When C5H11NO2S (P21) is measured, the volume is 9.02 Å³/atom (diffraction). Within r²SCAN+rVV10, C5H11NO2S (P21) is found to have a volume of 8.7 Å³ per atom.